First-principles data

compound  symmetry  measured  functional  result
ordered In$_{0.5}$Al$_{0.5}$P  P$\bar{4}$m2  In0.5Al0.5P (alloy, F-43m): smallest direct gap = 2.69 eV (film, 5 K)  hybrid DFT (HSE06)  calculated smallest direct gap 2.47 eV
MgCd2Te3  Cc  -  hybrid DFT (HSE06)  calculated smallest direct gap 2.13 eV
Ca(BrO$_3$)$_2$·H$_2$O  P2$_1$/c  Ca(BrO3)2(H2O) (phase not stated): density = 3.33 g/cm³  r2SCAN0  calculated smallest direct gap 7.36 eV; ρ 3.41 g/cm^3; energy above the convex hull of competing phases 145 meV per atom
SrZrTeO$_6$  P312  -  hybrid DFT (HSE06)  calculated smallest direct gap 4.62 eV; calculated band-gap energy (incl. SOC) 4.55 eV
hexagonal Bi2Ge2Te5  P-3m1  -  hybrid DFT (HSE06)  calculated smallest direct gap 0.93 eV
AcSeBr  P2$_1$/c  -  r2SCAN+rVV10  calculated smallest direct gap 3.20 eV
AgMg$_2$AlTe$_4$  I$\bar{4}$2m  -  HSEsol  calculated smallest direct gap 2.63 eV; calculated band-gap energy (incl. SOC) 2.39 eV; ρ 4.58 g/cm^3; energy above the convex hull of competing phases 5 meV per atom
melilite-type Ba$_2$MgGe$_2$O$_7$  -  -  r2SCAN+U  calculated smallest direct gap 4.53 eV
Cd$_4$BeS$_5$  I$\bar{4}$  -  hybrid DFT (HSE06)  calculated smallest direct gap 2.60 eV
Zn(IO$_3$)$_2$·H$_2$O  P2$_1$/c  -  r2SCAN0  calculated smallest direct gap 6.30 eV; ρ 4.44 g/cm^3; energy above the convex hull of competing phases 27 meV per atom
perovskite RbMnF$_3$  -  -  hybrid DFT (HSE06)  calculated smallest direct gap 5.57 eV
CuHgInTe3  Cm  -  hybrid DFT (HSE06)  calculated smallest direct gap 0.53 eV; ρ 6.57 g/cm^3; energy above the convex hull of competing phases 7 meV per atom
Ca3MoN4  Pmn21  -  DFT (r2SCAN)  calculated smallest direct gap 3.00 eV
Zr$_3$GeO$_8$  I$\bar{4}$2m  -  DFT (r2SCAN)  calculated smallest direct gap 4.77 eV
GaAl3O6  P-1  GaAl3O6 (alloy, R-3c): band gap = 7.88 eV (film, XPS energy-loss onset)  hybrid DFT (HSE06)  calculated smallest direct gap 5.94 eV
MgAlCrO$_4$  Imma  -  hybrid DFT (HSE06)  calculated smallest direct gap 5.26 eV
Sr2PdO3  C2/c  -  hybrid DFT (HSE06)  calculated smallest direct gap 2.46 eV; calculated band-gap energy (incl. SOC) 2.30 eV
CdZnSn$_2$As$_4$  I$\bar{4}$  -  HSE06+D3  calculated smallest direct gap 0.66 eV; calculated band-gap energy (incl. SOC) 0.54 eV; ρ 5.76 g/cm^3; energy above the convex hull of competing phases 5 meV per atom
Cu$_2$CdSiSe$_3$S  Cm  -  DFT (r2SCAN)  calculated smallest direct gap 0.92 eV
Ga$_4$SnSb$_2$Se  I$\bar{4}$2m  -  hybrid DFT (HSE06)  calculated smallest direct gap 0.56 eV; calculated band-gap energy (incl. SOC) 0.43 eV; ρ 5.35 g/cm^3; energy above the convex hull of competing phases 45 meV per atom
ordered Sc$_{0.5}$Al$_{0.5}$N  Pna2$_1$  -  hybrid DFT (HSE06)  calculated smallest direct gap 4.32 eV; ρ 3.44 g/cm^3; energy above the convex hull of competing phases 176 meV per atom
Cd$_2$Sn$_3$O$_8$  P4$_3$32  -  hybrid DFT (HSE06)  calculated smallest direct gap 3.11 eV
InNbO4  P2/c  -  hybrid DFT (HSE06)  calculated smallest direct gap 4.94 eV
GaTe  R3m  GaTe (P63/mmc): smallest direct gap = 1.45 eV (film, optical transmission)  hybrid DFT (HSE06)  calculated smallest direct gap 1.46 eV
NiPtF$_6$  R$\bar{3}$  -  hybrid DFT (HSE06)  calculated smallest direct gap 4.31 eV; calculated band-gap energy (incl. SOC) 4.23 eV
BaMgTe$_2$  Pnma  -  DFT (r2SCAN)  calculated smallest direct gap 1.69 eV
Sr$_6$CeO$_8$  Fm$\bar{3}$m  -  hybrid DFT (HSE06)  calculated smallest direct gap 4.76 eV; ρ 4.88 g/cm^3; energy above the convex hull of competing phases 27 meV per atom
Tl$_2$SeBr$_4$Cl$_2$  I4/mmm  -  HSEsol  calculated smallest direct gap 2.81 eV; calculated band-gap energy (incl. SOC) 2.46 eV; ρ 5.63 g/cm^3; energy above the convex hull of competing phases 8 meV per atom
WSb14O24  P1  -  r2SCANh  calculated smallest direct gap 4.00 eV; calculated band-gap energy (incl. SOC) 3.89 eV; ρ 5.31 g/cm^3; energy above the convex hull of competing phases 74 meV per atom
MgZr$_4$O$_9$  C2/m  -  hybrid DFT (HSE06)  calculated smallest direct gap 5.37 eV; calculated band-gap energy (incl. SOC) 5.31 eV
ordered MgTe$_{0.75}$Se$_{0.25}$  P$\bar{4}$3m  -  hybrid DFT (HSE06)  calculated smallest direct gap 3.00 eV
Ca$_2$Sn$_3$O$_8$  C2/m  -  hybrid DFT (HSE06)  calculated smallest direct gap 4.65 eV; calculated band-gap energy (incl. SOC) 4.37 eV; ρ 5.21 g/cm^3; energy above the convex hull of competing phases -3 meV per atom